Calculations on a sheet of SbNbC2 (two layers, turned 180°, Sb over Nb) with PBE+D3(BJ) yield a unit cell dimension a of 3.418 angstrom, a mean nearest-neighbour (NN) spacing of 2.102 angstrom, a z_max − z_min of the atomic positions of 9.735 angstrom and a center-to-center interlayer distance of 6.104 angstrom.

With SevenNet-l3i5 (machine-learned potential), we obtain for Hf2SiGeO8 [#65] (superlattice with 1/1 periodicity) an atomic volume of 11 Å³ per atom.

Calculations on face-centered cubic Li with CHGNet 0.3.0 (machine-learned potential) yield an atomic volume of 21 Å³ per atom. Measurements on it find a volume of 21.35 Å³/atom (diffraction).

With PBE+D3(BJ), we obtain for a 2D sheet of MoSe2 (parallel bilayer, Se-on-Mo stacking) a unit cell dimension a of 3.280 angstrom, a mean nearest-neighbour (NN) spacing of 2.527 angstrom, a z_max − z_min of the atomic positions of 9.703 angstrom and a center-to-center interlayer distance of 6.354 angstrom.